1. triiron aluminide (Fm-3m), +1.5% [110] uniaxial strain, lateral dimensions fixed: r²SCAN (remark: doubtful) m_L (most magnetic element) 0.064 μB, elastic strain energy 1.510 meV atom⁻¹, axial stress under uniaxial loading (tensile positive) 3.134 GPa
2. C16H20S2 (P-1): PBEsol+D3(BJ) calculated direct band gap 2.446 eV
3. silver thiogallate (R-3m): PET-OMat-S (machine-learned potential) V/N 18 A^3/atom [measured: AgGaS2 (I-42d): volume 21.15 Å³/atom (diffraction)]
4. niobium gallium carbide (R-3m): HSE12s mean density of states in a window of roughly ±0.2 eV centred on E_F 0.374 states/eV per atom, Fermi velocity averaged over the Fermi surface 5.664 10⁵ m/s, VRH shear modulus G 79.72 GPa, polycrystalline Young's modulus (Hill) 208.2 GPa, stiffness matrix element C11 336.3 GPa, stiffness matrix element C12 101.8 GPa
5. ZrNbPd12Sb2 (I4/mmm), +0.8% uniaxial deformation along [100]: PET-OMat-S (machine-learned potential) V/N 16 A^3/atom
6. Ca2HgO2I2 (C2/m): GGA-PBEsol V/N 23 A^3/atom
7. Zr3GeP (Cmcm): PET-OMAD-S (machine-learned potential) B_0 117 GPa
8. MgHgZn2Te4 (Amm2), (010)-plane biaxial strain: +2%: CHGNet 0.3.0+D3(BJ) (machine-learned potential) V/N 31 A^3/atom
9. Mo3SSe5 (Cm), +1.5% (001) biaxial strain, out-of-plane dimension fixed: MACE-MPA-0+D3(BJ) (machine-learned potential) elastic strain energy 3.970 meV atom⁻¹, average in-plane stress (tensile positive) 2.050 GPa
10. Cd5Zn2S6Se (R3m), -3% uniaxial strain along [0001], other dimensions held: r²SCAN electron band mass 0.16 m_0
11. Ti5W3C2N2 (C2): r²SCAN V/N 13 A^3/atom
12. β1-potassium hexafluorouranate(IV): r²SCAN VRH shear modulus G 23.70 GPa, polycrystalline Young's modulus (Hill) 61.80 GPa, maximum atom-resolved spin moment 1.699 μB, Poisson's ratio (Voigt–Reuss–Hill average) 0.304, longitudinal wave velocity of the polycrystalline aggregate 4.026 km/s, aggregate shear-wave velocity V_S 2.137 km/s
13. Ti2Cr (I4/mmm), -3% biaxial strain in the (001) plane: r²SCAN lattice parameter along the a axis 2.980 Å, c lattice constant 9.924 Å, crystal density 5.569 g/cm³, average nearest-neighbor distance 2.553 Å, shortest Cr nearest-neighbour distance 2.553 Å, longest Cr bond length in the first coordination shell 2.553 Å
14. lutetium(III) chloride (P6_3/m): HSE06+D3 (remark: doubtful: it relaxed to a cell whose proportions differ from the given one's by over 8%) calculated direct band gap 5.475 eV
15. SrPbMo2O8 (I-4), -1.6% uniaxial deformation along [001]: HSE06+BSE (remark: doubtful: the k-points may have missed a band edge, or a crossing of bands) E_b^exc of the direct-exciton ground state 1.135 eV
16. AuBi (P2_1/m): r²SCAN calculated band gap 0.0 eV
17. Mg2TiAl (P4/mmm): r²SCAN V/N 18 A^3/atom
18. Rb3CoH6 (Fm-3m), (111)-plane biaxial strain: +2.4%: MS2 V/N 16 A^3/atom
19. RbCN5O2 (Cc): revTPSS calculated direct band gap 3.198 eV
20. germanium dibromide (P-3m1): vdW-DF-C09 calculated band gap 2.1 eV
21. HfTaSe4 (P-3m1), +0.5% biaxial strain in the (0001) plane: r²SCAN+D3(BJ) mean density of states in a window of roughly ±0.2 eV centred on E_F 0.394 states/eV per atom, elastic strain energy 0.483 meV atom⁻¹, average in-plane stress (tensile positive) 0.771 GPa
22. VZrCN (R3m), +0.5% uniaxial strain along [0001]: SevenNet-l3i5 (machine-learned potential) elastic strain energy 0.303 meV atom⁻¹, axial stress under uniaxial loading (tensile positive) 1.833 GPa
23. Ga2B5As2Sb5 (R3m): r²SCAN formation energy 0.3 eV per atom
24. Au3Ga (Pnma): SCAN+rVV10 (remark: doubtful: it includes the strain energy of another functional's geometry) formation energy -0.1 eV per atom
25. Al7P5Sb2 (R3m): SevenNet-0 (machine-learned potential) stiffness matrix element C44 22.80 GPa, Poisson's ratio (Voigt–Reuss–Hill average) 0.329, empirically predicted hardness H_V 4.188 GPa, longitudinal wave velocity of the polycrystalline aggregate 5.974 km/s, aggregate shear-wave velocity V_S 3.019 km/s, Debye temperature from elastic constants 354.9 K
26. Ba2ZrBiO6 (P2_1/c): DFT-LDA mean density of states in a window of roughly ±0.4 eV centred on E_F 0.199 states/eV per atom
27. V2Pt2Se7Te (P3m1), alternating spin-up and spin-down (10-10) planes: r²SCAN+D3(BJ) crystal density 7.437 g/cm³, average nearest-neighbor distance 2.518 Å
28. In7Te (Fm-3m), +1.6% uniaxial deformation along [111]: GGA-PBEsol calculated band gap 0.0 eV
29. Mg2Sc2S3Te2 (P-3m1), lattice fixed to that of Mg2Al2S3Te2: HSE12 calculated direct band gap 2.667 eV
30. Pt5SnP (P4/mmm): WC mean density of states in a window of roughly ±0.2 eV centred on E_F 0.364 states/eV per atom
31. Rb2ReF6 (P-3m1): AM05 calculated band gap 1.5 eV
32. Y2AsPO6 (R3m): HSE calculated band gap 4.9 eV